Simulation summary

| formula | space group | case | experiment | theory | remark | result |
|---|---|---|---|---|---|---|
| BaNi2SbAs | I4mm | - | - | PBEsol | - | volumetric mass density 7.219 g/cm³; mean nearest-neighbor separation 2.588 Å; unit cell dimension a 4.253 Å; c 11.48 Å; mean bond length between the Ni site and its 8 nearest neighbours 2.714 Å |
| B2AsN | P-4m2 | - | - | PET-OMat-S (machine-learned potential) | without LO-TO splitting | ω_max(Γ) 805 cm^-1 |
| SrAg2S2 | I4_1/amd | under uniaxial strain of -1% in the [110] direction | - | PET-OMat-S (machine-learned potential) | without LO-TO splitting | ω_max(Γ) 329 cm^-1 |
| Mg6TlGaN | F-43m | - | - | AM05 | - | mean atomic volume 18.4 Å³/atom |
| La2Cu4Zn2GaSn | C222 | - | - | PET-MAD-S 1.6 (machine-learned potential) | - | incompressibility 89 GPa |
| Ba2SrNSb | P4/mmm | - | - | optPBE-vdW | - | elastic stiffness constant C44 33.05 GPa; Poisson's ratio (Voigt–Reuss–Hill average) 0.209; longitudinal wave speed c_L in a polycrystal 3.948 km s⁻¹; isotropic aggregate V_S 2.394 km s⁻¹; Debye temperature from elastic wave velocities 248.1 K |
| ordered Cs0.25K0.75H | I4/mmm | +0.8% (001) biaxial strain | - | r2SCAN | - | static k value 11.6 |
| Cu3PSSe3 | Cm | - | - | HSE06 | - | calculated E_g 1.47 eV |
| ordered Mo0.25W0.75O3 | Pm | +0.8% (001) biaxial strain | - | HSE06 | - | strain energy 1.597 meV atom⁻¹; mean in-plane stress σ_∥ (positive = tensile) 2.337 GPa |
| fluorite-type PtSn2 | - | - | volume = 22.19 Å³/atom (diffraction) | SCAN | - | mean atomic volume 22.0 Å³/atom |
| CuAlSTe | Cc | - | - | PBEsol | - | formation energy from the elements -0.53 eV atom⁻¹ |
| Mn2CoIn | P4mm | - | - | MACE-MPA-0 (machine-learned potential) | - | formation energy from the elements 0.09 eV atom⁻¹ |
| YGaSe2 | Pm | - | - | HISS | - | calculated minimum direct band gap 1.239 eV |
| Co3TlAl2 | P4/mmm | - | - | PBEsol | - | incompressibility 169 GPa |
| ZrVSi | P4/nmm | - | volume = 16.41 Å³/atom (diffraction) | OFR2 | - | mean atomic volume 16.1 Å³/atom |
| ordered Sn0.25Si0.75 | Pmmn | - | - | evGW0@r2SCAN | - | calculated E_g 0.86 eV |